Simulation summary

Formula & Symmetry & System & Theory & Remark & Calculated band gap E_g [eV] & experiment \\
\hline
Au3TaSe3S & R3m, rhombohedral & - & DFT-PBEsol & - & 0.39 & - \\
Ti2Pd2Ag & P4/mbm, tetragonal & - & HISS & - & 0.00 & - \\
Hf3Cr3As2P & P-6 & - & HSE03 & - & 0.00 & - \\
Zr2Sn & Pnma & (100) surface, 8.9 Å film & DFT-PBEsol & - & 0.00 & - \\
Mg2LaPt2 & I4/mmm & (100) surface, 6.1 Å film & DFT-HSE06 & - & 0.00 & - \\
K2MnCl4Br2 & I4/mmm & - & DFT-PBEsol & - & 0.68 & - \\
Pt2Au & - & thin film exposing the (0001) face, slab thickness ca. 14 Å, Miller indices {111} referred to the underlying cubic lattice & DFT-r2SCAN & - & 0.00 & - \\
Zr2PdH2 & - & thin film exposing the (100) face, thickness ≈ 8 Å, Br substituted for the outermost H & DFT-r2SCAN & - & 0.00 & - \\
Ra2Si & Fm-3m & (111) surface, 9.3 Å film & DFT-r2SCAN & doubtful: the gap is so narrow that the bands may be crossed or inverted & 0.03 & - \\
CrSnO4 & I-4m2, tetragonal & (1 0 0)-oriented surface, slab thickness = 7.6 Å & HISS & - & 3.08 & - \\
BaMgBiH & P3m1, trigonal & (11-20)-oriented surface, slab thickness = 12.0 Å & DFT-HSE06 & - & 1.76 & - \\
YInSe3 & R3m, rhombohedral & ultrathin sheet, 3-layer stack & DFT (LDA) & - & 0.00 & - \\
AuBi2Te & R-3m, rhombohedral & (11-20)-oriented surface, slab thickness = 8.3 Å & DFT-PBEsol & - & 0.00 & - \\
LaRu2B2 & Fddd & - & vdW-DF2 & - & 0.00 & - \\
Ta3Al & Cmcm & (001) surface, 7.0 Å film & r²SCAN+SOC & - & 0.00 & bulk Ta3Al (phase not stated): band gap 0 eV (metallic, no gap) \\
Y4Al2O & - & thin film exposing the (100) face, thickness t ≈ 11 Å (ordered-cell indices) & DFT-HSE06 & - & 0.00 & - \\
Y3As2Bi & P-3m1, trigonal & (10-10)-oriented surface, slab thickness = 3.6 Å & DFT-HSE06 & - & 0.00 & - \\
calcium copper oxychloride & I4/mmm, tetragonal & (1 0 0)-oriented surface, slab thickness = 9.6 Å & DFT-PBEsol & - & 0.00 & bulk Ca2CuO2Cl2 (I4/mmm): optical gap 2.04 eV (charge-transfer peak in steady-state reflectivity at room temperature) \\
niobium monoxide & - & thin film exposing the (110) face, thickness ≈ 10 Å, W substituted for the outermost Nb & r²SCAN+rVV10 & - & 0.00 & - \\
CrIr2Pd & R-3m, rhombohedral & (11-20)-oriented surface, slab thickness = 8.0 Å & DFT-HSE06 & - & 0.00 & - \\
Al8AsP3Sb4 & C2, monoclinic & - & DSH & - & 1.85 & - \\
Cs2K3CuBi2 & R3m, rhombohedral & - & r²SCANh & - & 1.19 & - \\
La6IrCo & R-3, rhombohedral & (10-10)-oriented surface, slab thickness = 7.8 Å & DFT-HSE06 & - & 0.00 & - \\
HfTaSi & Ima2 & - & DFT-HSE06 & - & 0.00 & - \\
CaIr2GaSi & P4/nmm, tetragonal & (1 0 0)-oriented surface, slab thickness = 4.1 Å & SCAN+rVV10 & - & 0.00 & - \\
W4Mo2C3 & Cm, monoclinic & (0 1 0)-oriented surface, slab thickness = 13.5 Å & DFT-HSE06 & - & 0.00 & - \\
La3RuIn & P63/mmc, hexagonal & (10-10)-oriented surface, slab thickness = 19.5 Å & DFT-HSE06 & - & 0.00 & - \\
LaCuAlSi2 & I-4m2, tetragonal & (1 0 0)-oriented surface, slab thickness = 8.1 Å & HSEsol & - & 0.00 & - \\
Na2UI6 & R-3, rhombohedral & ultrathin sheet, layer count 1 & HSEsol & - & 2.66 & - \\
SrAg2Zn & R3m, rhombohedral & (11-20)-oriented surface, slab thickness = 6.8 Å & DFT (LDA) & - & 0.00 & - \\
MgBeSn2As4 & I-4 & (100) surface, 8.7 Å film & DFT-HSE06 & - & 1.10 & - \\
TiNi3Zn2 & P-3m1 & (10-10) surface, 7.1 Å film & DFT-HSE06 & - & 0.00 & - \\